First-principles data

RuCo5Cu2 (space group P-6m2); r2SCAN meta-GGA; density of states within about 0.4 eV of the Fermi energy 0.766 states/eV per atom; spin polarization ratio near the Fermi energy -49.02 %; maximum local spin moment 1.975 Bohr magnetons
Hf4S3Se4Te (space group P3m1), Zr_Hf (site 2 of 4), 1 out of 12; SCAN+rVV10; density of states within about 0.4 eV of the Fermi energy 0.192 states/eV per atom
Y3PtGa3Sn2 (space group P-62m), (10-10) facet, 12.5 Å thick film; optB88-vdW (remark: doubtful: it includes the strain energy of another functional's geometry); surface energy σ 0.76 J/m²
CoTeBr (space group Pmmn); vdW-DF; maximum local spin moment 0.000 Bohr magnetons
RhZn2Al6 (space group P-62m); MACE-MPA-0 (machine-learned potential); polycrystalline shear modulus in the Voigt-Reuss-Hill approximation 30.07 GPa; Hill Young's modulus EH 80.86 GPa; C11 152.9 GPa; C12 75.42 GPa; C13 67.54 GPa; C33 89.81 GPa
gamma-PdCl2 (space group P21/c), sheet, 1-layer; r²SCAN+rVV10; cleavage energy 0.28 J/m²
Sr2IrZn (space group R3m), neutral Ir_Zn, supercell of 28 atoms; r2SCAN meta-GGA; mean outward displacement of first-shell atoms from the defect site -0.019 Å; maximum displacement of a host atom from its unrelaxed position 0.039 Å
Y2ScCu3 (space group P4/mmm), (1 0 1) facet, 12.7 Å thick film; HSE06 hybrid DFT (remark: doubtful: it includes the strain energy of another functional's geometry); surface energy σ 1.44 J/m²
SrCuSn2, (001) film, about 9 Å thick; optPBE-vdW; density of states within about 0.2 eV of the Fermi energy 0.490 states/eV per atom
AuAg5 (space group P4/mmm), (1 1 0) facet, 6.1 Å thick film; r2SCAN meta-GGA; electron work function 4.38 eV
Ca2IrPtN2 (space group Pmmm); DFT (PBEsol); density of states within about 0.4 eV of the Fermi energy 0.327 states/eV per atom
YScSi (space group I4/mmm); rMS-RPBEl (remark: doubtful: it includes the strain energy of another functional's geometry); E_f -0.67 eV per atom
Sb6STe8, neutral S-on-Sb antisite (site 3 of 3) in a sheet, 30-atom cell; HSE06 hybrid DFT (remark: doubtful); electron work function 5.37 eV
Hf2S (space group P63/mmc), Re substituting for Hf, 1 in 16; HSE12s; density of states within about 0.4 eV of the Fermi energy 0.243 states/eV per atom
Zn3Se2Te (space group P3m1), Cl_Se (site 1 of 2), 1 out of 8; rSCAN (remark: doubtful: it includes the strain energy of another functional's geometry); substitutional energy 1.28 eV
Co2Cu2Al (space group R-3m), Ga_Al, 1 out of 7; vdW-DF2; spin polarization ratio near the Fermi energy -33.67 %; maximum local spin moment 1.012 Bohr magnetons
Hf5Co2Sb (space group Fmmm), Zr substituting for Hf (3-fold site), 1 in 20; HSE12s; density of states within about 0.4 eV of the Fermi energy 0.738 states/eV per atom
PdFe6 (space group C2/m); r2SCAN meta-GGA; density of states within about 0.4 eV of the Fermi energy 0.564 states/eV per atom; spin polarization ratio near the Fermi energy -54.82 %; maximum local spin moment 2.850 Bohr magnetons
BaAlGaSe4 (space group Ama2); r²SCAN+D3(BJ); mean atomic volume 28.7 A^3/atom
MgGaAlSe2STe (space group P1); PET-OMat-S (machine-learned potential); polycrystalline shear modulus in the Voigt-Reuss-Hill approximation 18.26 GPa; Hill Young's modulus EH 46.21 GPa; highest Gamma-point phonon wavenumber of the calculated cell 395.6 cm-1; mixing energy relative to MgGaAlSe3Te and MgGaAlS3Te in the P1 structure 1.767 meV per atom; Poisson's ratio νH in the Hill approximation 0.265; isotropic aggregate VP 3.860 km/s
BeCd4S5 (space group I-4); PET-OMAD-S+D3(BJ) (machine-learned potential); mean atomic volume 21.4 A^3/atom
rhombohedral β-CuCNS, Cd_Cu, dopant: Cd, 25%; HSE06 hybrid DFT; computed largest energy gap near the Fermi level 1.892 eV; computed occupied-unoccupied gap 0.000 eV [expt.: undoped CuCNS (beta, hexagonal (rhombohedral), R3m): band gap 3.6 eV (powder, UV-visible absorption)]
tetragonal BaTiO3, Ca_Ba, 1 out of 8; HSE06 hybrid DFT; computed largest energy gap near the Fermi level 3.339 eV; computed occupied-unoccupied gap 3.339 eV [expt.: undoped BaTiO3 (P4mm): band gap 3.1 eV (bulk)]
Sr2AuBi (space group P4/mmm), neutral Vac_Sr, vs. pure elements, 32 atoms/cell; HSE06 hybrid DFT (remark: doubtful: it includes the strain energy of another functional's geometry); formation energy 2.36 eV